Calculated properties

| Crystal | Space group | System | Theory | Remark | Result | lab value |
|---|---|---|---|---|---|---|
| ReCo3Zn2AsS7 | P-43m | (1 0 0) face, without spin polarization | r2SCAN meta-GGA | - | surface energy per unit area 1.24 J/m2 | - |
| Na21CdZr12O35(NO2) | Pm | - | HSE06 hybrid DFT | - | cell volume per atom 12.8 Å^3/atom | - |
| InVTe3 | Pnma | - | r2SCAN+rVV10 | the magnetic order is undecided | magnetic moment per atom 0.40 Bohr magnetons per atom | - |
| Cu3Au-type Mn3Ge | - | - | r2SCAN meta-GGA | - | compression modulus 84 GPa | Mn3Ge (hexagonal kagome, antiferromagnetic, P63/mmc): bulk modulus 65.9 GPa (single crystal, 300 K, resonant ultrasound spectroscopy) |
| ZrOS | P-62m | - | r2SCAN meta-GGA | - | compression modulus 179 GPa | - |
| BeLi2SiO4 | I-4 | - | r2SCAN+rVV10 | - | formation energy -2.85 eV/atom | - |
| Cu2MnFeIn2O8 | P21/m | - | r2SCAN+U | the magnetic order is undecided | magnetic moment per atom 0.07 Bohr magnetons per atom | - |
| Mn4BeSiB4PoO12 | I-4 | - | r2SCAN+U | - | formation energy -2.40 eV/atom | - |